Formula & Space group & Case & Functional & Average volume per atom [Å³ per atom] & measured \\
\hline
SnSi3 & Pmma & - & GFN1-xTB (tight binding) & 24.3 & - \\
ScF3 & P-3m1 & P = 12 GPa & PET-MAD-S 1.6 (machine-learned potential) & 10.9 & ScF3 (Pm-3m) at ambient pressure: volume = 16.15 Å³/atom (300 K, diffraction) \\